Calculations on the (101) face of tetragonal CCo4Ga2Mn2 (I4/mmm) (16.8-Å-thick slab) with DFT-r2SCAN yield an average DOS within approximately ±0.2 eV of the Fermi level of 0.236 states/eV per atom, a degree of spin polarisation around E_F of 53.95 % and a maximum spin magnetic moment on a single atom of 3.469 Bohr magnetons. With DFT-PBEsol, we obtain for a (100) film of Au3Ag8 (about 9 Å thick ({510} on the underlying cubic axes), with Zn for the outermost Ag) an average DOS within approximately ±0.2 eV of the Fermi level of 0.291 states/eV per atom. Calculations on the (001) face of tetragonal AlAuTa (P4/nmm) (8.7-Å-thick slab) with DFT-r2SCAN yield a surface formation energy of 1.09 J/m^2. With DFT-PBEsol, we obtain for a neutral Ta-site vacancy (site 5 of 7) in trigonal N4NbTa7 (P3m1) (vs. pure elements, 48 atoms/cell) an energy of formation of 2.80 eV. With DFT-r2SCAN, we obtain for the (001) surface of MgAgBi (P4/nmm) (13.7 Å film) a ⟨d_NN⟩ of 2.943 Å, a film thickness (nucleus to nucleus) of 11.03 Å and a shortest interatomic distance of 2.887 Å. Calculations on the (010) face of monoclinic AlGa3Pt2Sc2 (Cm) (8.4-Å-thick slab) with SevenNet-0 (machine-learned potential) yield a surface formation energy of 1.06 J/m^2. Calculations on Al incorporated on the Ge sublattice in rhombohedral GeNi3PtSi3 (R3) (site fraction 1/4) with r²SCAN+SOC (remark: doubtful: the average over energy may be far from the value at the Fermi level itself, and can even change the other way) yield an average DOS within approximately ±0.4 eV of the Fermi level of 0.346 states/eV per atom. With BEEF-vdW, we obtain for monoclinic C2Ti2V (C2/m) an average DOS within approximately ±0.2 eV of the Fermi level of 0.625 states/eV per atom. Calculations on trigonal I6KMnSb (P312) with MACE-MPA-0 (machine-learned potential) yield a lowest ω_opt(Γ) (< 0 if imaginary) of 24.98 cm-1. With DFT-r2SCAN, we obtain for a neutral Ir vacancy (6-fold site) in MgIr2 (P63/mmc) (36-atom cell, Ir-rich) an energy of formation of 2.50 eV. Calculations on Ra substituting for Rb in RbCuO (I4/mmm) (1 in 12) with DFT-r2SCAN yield a length of lattice vector a of 9.496 Å, a unit cell dimension c of 5.834 Å, an average distance from the dopant site to its 4 nearest neighbors of 2.745 Å and a per-atom volume change ΔV/V_0 of 0.636 %. Calculations on trigonal Co7Ru5 (P3m1) with DFT-r2SCAN yield an average DOS within approximately ±0.4 eV of the Fermi level of 0.990 states/eV per atom, a degree of spin polarisation around E_F of -27.67 % and a maximum spin magnetic moment on a single atom of 1.939 Bohr magnetons. With MACE-MPA-0 (machine-learned potential), we obtain for hexagonal Al2PZr6 (P-62m) a mean atomic volume of 20.0 Å³/atom. With DFT-r2SCAN, we obtain for a neutral S-site vacancy in orthorhombic NbS2Se6W3 (Imm2) (supercell of 24 atoms) (remark: doubtful: the average over energy may be far from the value at the Fermi level itself, and can even change the other way) an average DOS within approximately ±0.4 eV of the Fermi level of 0.189 states/eV per atom. With DFT-HSE06, we obtain for a neutral Zr antisite on the Nb site in tetragonal NbZr2 (P4/nmm) (24-atom supercell, Nb-rich conditions) (remark: doubtful: it includes the strain energy of another functional's geometry) an energy of formation of 0.24 eV. With DFT-HSE06, we obtain for Pd incorporated on the Mg sublattice in wolframite-type magnesium molybdate (P2/c) (site fraction 1/4) a calculated maximum gap around the Fermi energy of 2.131 eV, a calculated energy of the lowest unoccupied state relative to the highest occupied state of 2.131 eV, a cell spin magnetic moment of 2 Bohr magnetons and a maximum spin magnetic moment on a single atom of 1.373 Bohr magnetons. When undoped MgMoO4 (C2/m) is measured, the band gap is 4.97 eV (single crystal, optical absorption edge). With DFT-PBEsol, we obtain for Pd2NiSb6 (P-31m) an average DOS within approximately ±0.2 eV of the Fermi level of 0.397 states/eV per atom. With sX-LDA, we obtain for the (010) surface of Cd2HgSSe2 (Cmc21) (3.7 Å film) an ionization energy of 6.22 eV. Calculations on rhombohedral Pt3SnSr2 (R-3m) with MS0 yield an average DOS within approximately ±0.4 eV of the Fermi level of 0.447 states/eV per atom. With rVV10, we obtain for monoclinic MoSSe9Ta4 (Cm) an average DOS within approximately ±0.4 eV of the Fermi level of 0.569 states/eV per atom. With r²SCAN+rVV10, we obtain for Mn incorporated on the Ir sublattice in tetragonal Fe7Ir (P4/mmm) (site fraction 1/4) an average DOS within approximately ±0.4 eV of the Fermi level of 0.659 states/eV per atom, a degree of spin polarisation around E_F of -45.45 %, a cell spin magnetic moment of 81.52 Bohr magnetons and a maximum spin magnetic moment on a single atom of 3.450 Bohr magnetons. With DFT-r2SCAN, we obtain for the (100) face of tetragonal dizirconium silicide (Zr2Si) (I4/mmm) (9.7-Å-thick slab) a work function Φ of 3.58 eV. Calculations on the (001) face of tetragonal lithium hexafluorostannate (Li2SnF6) (P4_2/mnm) (9.2-Å-thick slab) with MS-PBEl yield an EA of 2.69 eV. With rVV10, we obtain for monoclinic S2SnTe2W (Cm) an average DOS within approximately ±0.4 eV of the Fermi level of 0.478 states/eV per atom.